| formula | space group | case | method | result | expt. |
|---|---|---|---|---|---|
| Ca2SnPbAsP | P4mm | - | DFT (r2SCAN) | volume 27 Å³/atom | - |
| hexagonal epsilon-NbN | - | - | PET-OMat-S (machine-learned potential) | volume 11 Å³/atom | NbN (Fm-3m): volume = 10.52 Å³/atom (diffraction) |
| C16H11BrO | P1 | - | DFT (LDA) | computed smallest direct gap 2.098 eV | - |
| Fe3Ir3Co8 | Cmmm | -1.5% uniaxial strain along [010] | MACE-MPA-0 (machine-learned potential) | volume 12 Å³/atom | - |